Computed values

Formula & Space group & System & Method & Remark & Cell volume per atom [Å³ per atom] & experiment \\
\hline
HfSiO$_{4}$ & P$\bar{6}$m2, No. 187 & - & MACE-MPA-0 (machine-learned potential) & - & 23.4 & HfSiO4 (I41/amd): volume 10.73 Å³/atom (diffraction) \\
tetragonal BaTiO$_{3}$ & P4mm, No. 99 & - & rigid-ion Morse (force field) & doubtful & 12.8 & volume 12.81 Å³/atom (298 K, diffraction) \\
SrCuN & P6$_{3}$/mmc, No. 194 & - & MACE-MPA-0 (machine-learned potential) & - & 15.5 & SrCuN (Pnma): volume 17.92 Å³/atom (diffraction) \\
Ti$_{4}$PtSi$_{3}$ & Pm, No. 6 & uniaxial [001] strain of -1.5% & GGA-PBE & - & 15.6 & - \\